Calculated properties

As measured, PdGe (Pnma) has a volume of 15.75 Å³/atom (diffraction). Within PBE, MnP-type palladium monogermanide in #62 is found to have a volume of 16.6 Å³ per atom.

In₂SbAlAs₄ in #156 was studied in PBE (remark: doubtful), where its density of states within about 0.2 eV of the Fermi level equals 0.107 states/eV per atom.

EuZnSi in Immm was studied in LDA (VWN), where its net magnetic moment equals 2.32 μB per atom.

HgBiO₂ (mercury bismuth oxide) in #166 was studied in PBE+D3(BJ), where its density of states within about 0.2 eV of the Fermi level equals 0.561 states/eV per atom, its mean Fermi velocity equals 3.315 10⁵ m/s and its energy relative to the P63/mmc structure equals -0.37 meV/atom.

Mg₁₀AlAs (magnesium aluminum arsenide) in #38 was studied in PBEsol, where its volume equals 21.2 Å³ per atom.

Cu₂MgHfO₄ (copper magnesium hafnium oxide) in #164 was studied in MACE-MPA-0 (machine-learned potential), where its elastic constant C11 equals 195.0 GPa, its elastic constant C12 equals 85.02 GPa, its elastic constant C13 equals 106.2 GPa, its elastic constant C33 equals 267.2 GPa and its elastic constant C44 equals -7.69 GPa.

Within r²SCAN, CrF₂ (chromium difluoride) in #14 is found to have a shortest distance from F to its first shell of neighbours of 1.982 Å and a longest distance from F to its first shell of neighbours of 1.996 Å.

tetragonal zirconium dioxide (+2% biaxial strain in the (001) plane, other dimensions held) was studied in MACE-MPA-0 (machine-learned potential), where its energy relative to the unstrained cell equals 14.96 meV/atom and its mean in-plane stress, positive in tension equals 9.823 GPa.

ordered Ta₀.₅Nb₀.₅As in #25 was studied in r²SCAN, where its volume equals 17.5 Å³ per atom.

CdCoO₂ (cadmium cobalt oxide) in #123 was studied in PBEsol (remark: not the ground state), where its net magnetic moment equals 0.75 μB per atom.

A freestanding sheet of Al₆Se₅S was studied in PBE0@PBE, where its electron affinity equals 3.36 eV.

Within MACE-MPA-0 (machine-learned potential), HfMoN₂ (hafnium molybdenum nitride) in #156 is found to have an elastic constant C44 of 126.6 GPa, a Poisson's ratio (Hill average) of 0.300, a longitudinal speed of sound in a polycrystal of 6.707 km/s, a transverse speed of sound in a polycrystal of 3.586 km/s and an elastic Debye temperature of 535.9 K.

In experiments on unstrained Fe0.5Ni0.5 (alloy, Fm-3m), the ordered moment is 2.6 μB (for Fe, neutron diffraction and magnetometry). L10 FeNi (+1% biaxial strain in the (001) plane) was studied in PBEsol, where its density of states within about 0.2 eV of the Fermi level equals 0.630 states/eV per atom, its mean Fermi velocity equals 4.462 10⁵ m/s, its spin polarisation near the Fermi level equals -41.84 %, its largest spin moment on one atom equals 2.590 μB, its energy relative to the unstrained cell equals 1.394 meV/atom and its mean in-plane stress, positive in tension equals 2.785 GPa.

CrMoN₂ (chromium molybdenum nitride) in #164 was studied in PBE (remark: doubtful), where its volume equals 9.1 Å³ per atom.

Ti₃Mo₃Al₂C₄ (titanium molybdenum aluminum carbide) in #164 was studied in PBEsol, where its formation energy equals -0.59 eV per atom.

Measurements on unstrained KO3Cl (P21/m) find a static permittivity of 5.1 (295 K, dielectric measurement at 2 MHz). monoclinic KO₃Cl (+0.75% shear strain between [100] and [010]) was studied in PBEsol, where its static dielectric constant equals 5.1.